Experimentally, PtS (tetragonal, B17, P42/mmc) has a band gap of 0.64 eV (polycrystal, thermal gap, p-type). rev-vdW-DF2 gives PtS in P42/mmc (+1.5% biaxial strain in the (100) plane) a computed band gap of 0.00 eV.
GGA-PBE gives cubic cesium lithium aluminum hydride Cs2LiAlH6 in Fm-3m a formation energy of -0.21 eV/atom.
r²SCAN predicts that monoclinic magnesium scandium gallium oxide Mg2ScGa3O8 in Cm has a computed smallest direct gap of 3.087 eV.
GGA-PBEsol predicts that tetragonal Ru-Cu-Al compound RuCuAl2 in P4/mmm has a lowest optical phonon at the zone centre (negative if imaginary) of 125.2 cm⁻¹.
GW (G0W0@PBE) predicts that tetragonal sodium lanthanum zirconium oxide NaLaZr2O6 in P4/mmm (under 6 GPa) has a computed band gap of 4.59 eV.
BLYP predicts that InGaAlP3 in P3m1 has a volume of 24.2 Å³/atom.
GGA-PBE gives rhombohedral Ca-Au-Pb-Bi compound Ca4Au2PbBi in R-3m (remark: doubtful) a density of states within about 0.2 eV of the Fermi level of 0.338 states/eV per atom.
r²SCAN predicts that NbW2Ta in P2/m (-1.6% biaxial strain in the (001) plane) (remark: doubtful) has an energy relative to the unstrained cell of 7.241 meV/atom.
In experiments on BaGeO3 (hexagonal) at ambient pressure, the density is 4.73 g/cm³. r²SCAN predicts that cubic perovskite BaGeO3 in Pm-3m (at 2 GPa) has a lattice constant a of 3.905 Å, a density of 7.196 g/cm³, a mean distance to the nearest neighbour of 2.114 Å, a shortest distance from Ge to its first shell of neighbours of 1.952 Å, a longest distance from Ge to its first shell of neighbours of 1.952 Å and a change in volume of -1.218 %.
PET-MAD-S 1.6 (machine-learned potential) predicts that trigonal Sn3SeTe2 in P-3m1 has a formation energy of -0.32 eV/atom.
AM05 gives tetragonal Li-Au compound Li2Au in I4/mcm a computed band gap of 0.00 eV.
Experimentally, unstrained Ta2O5 (Amm2) has a band gap of 4.0 eV (powder, diffuse reflectance). HSE gives triclinic tantalum(V) oxide in P-1 (in the V2O5 lattice) a computed band gap of 4.65 eV.
r²SCAN gives monoclinic ordered Hf0.25Zr0.5Ti0.25N in P2/m ((001) biaxial strain, ε = +2.4%) a volume of 11.7 Å³/atom.
rev-vdW-DF2 predicts that hexagonal CdSiSe2 in P-6m2 (uniaxially strained by -3% along [0001]) has a density of states within about 0.2 eV of the Fermi level of 0.260 states/eV per atom, an energy relative to the unstrained cell of 4.618 meV/atom and a uniaxial stress, positive in tension of -1.703 GPa.
As measured, NiO (Fm-3m) has an ordered moment of 1.81 μB (single crystal, for Ni, form factor extrapolated to Q = 0, neutron diffraction). rSCAN predicts that zinc-blende nickel monoxide has a density of states within about 0.2 eV of the Fermi level of 0.737 states/eV per atom, a mean Fermi velocity of 2.035 10⁵ m/s, a spin polarisation near the Fermi level of -99.98 % and a largest spin moment on one atom of 1.628 μB.
Experiment gives PbSnO3 (Fd-3m) at ambient pressure a volume of 15.39 Å³/atom (diffraction). revTPSS gives cubic perovskite PbSnO3 in Pm-3m (at 4 GPa) a volume of 13.3 Å³/atom.
r²SCAN gives Ni2ZnSi in Fm-3m a bulk modulus of 199 GPa.
GFN1-xTB (tight binding) gives β-tin germanium in I4_1/amd a density of states within about 0.2 eV of the Fermi level of 0.401 states/eV per atom and a mean Fermi velocity of 12.49 10⁵ m/s.
r²SCAN predicts that AgBiO2 in C2/m (remark: doubtful: it includes the strain energy of another functional's geometry) has a formation energy of -0.85 eV/atom.
Experimentally, BaTiO3 (Pm-3m) has a band gap of 3.41 eV (thermal gap from high-temperature equilibrium conductivity (above 600 C), conductivity minimum vs PO2). GW (G0W0@PBE) gives cubic BaTiO3 in Pm-3m a computed smallest direct gap of 3.210 eV.
GGA-PBE gives rhombohedral ZrWCB in R3m ([0001]–[1-100] shear strain: +2.25%) a density of states within about 0.2 eV of the Fermi level of 0.403 states/eV per atom, a mean Fermi velocity of 4.476 10⁵ m/s, an energy relative to the unstrained cell of 3.903 meV/atom and a shear stress of 4.599 GPa.
revPBE gives orthorhombic CaTiAsI in Pmm2 a net magnetic moment of 0.50 μB/atom.
MEAM (force field) predicts that hexagonal Li-Mg compound LiMg7 in P-6m2 (ε_biax = +1% in the (0001) plane, all other strains zero) (remark: without LO-TO splitting) has a highest zone-center phonon frequency of 240 cm-1.
GGA-PBE predicts that hexagonal CsSr2AsI2 in P-6m2 has a volume of 42.6 Å³/atom.
MACE-MPA-0 (machine-learned potential) predicts that vacancy-ordered double perovskite Cs2SnCl6 in Fm-3m has a shear modulus (Hill average) of 6.01 GPa, a Young's modulus (Hill average) of 14.78 GPa, an elastic constant C11 of 18.47 GPa, an elastic constant C12 of 4.40 GPa, an elastic constant C44 of 5.41 GPa and a Poisson's ratio (Hill average) of 0.229.
GGA-PBEsol gives monoclinic yttrium scandium indium nitride YSc2InN4 in P2/m ((001) biaxial strain, ε = +1.2%) a hole mass (harmonic mean over directions) of 0.368 m_e, an energy relative to the unstrained cell of 4.378 meV/atom and a mean in-plane stress, positive in tension of 4.860 GPa.
GGA-PBEsol gives tetragonal Lu-Co-Al compound Lu2CoAl8 in P4/mmm ([100]–[001] shear strain: +0.75%) a density of states within about 0.4 eV of the Fermi level of 0.319 states/eV per atom, an energy relative to the unstrained cell of 0.215 meV/atom and a shear stress of 0.539 GPa.
GGA-PBE gives monoclinic H2CoSeO5 in C2/c (remark: doubtful) a hole mass (harmonic mean over directions) of 4.580 m_e.
PET-MAD-S 1.6 (machine-learned potential) gives orthorhombic ordered Si0.5Ge0.5 in Pmma a lowest optical phonon at the zone centre (negative if imaginary) of 110.5 cm⁻¹.
r²SCAN gives half-Heusler titanium cobalt antimonide (uniaxially strained by +1.2% along [110]) a density of 7.531 g/cm³, a mean distance to the nearest neighbour of 2.525 Å, a shortest distance from Ti to its first shell of neighbours of 2.521 Å, a longest distance from Ti to its first shell of neighbours of 2.557 Å and a mean transverse strain of -0.323 %.
GGA-PBEsol gives monoclinic potassium iron selenide KFeSe2 in C2/c ((001) biaxial strain, ε = -1%) a net magnetic moment of 0.00 μB/atom.
rev-vdW-DF2 gives trigonal AlB2P3 in P3m1 (remark: doubtful: the average over energy may be far from the value at the Fermi level itself, and can even change the other way) a density of states within about 0.4 eV of the Fermi level of 0.206 states/eV per atom.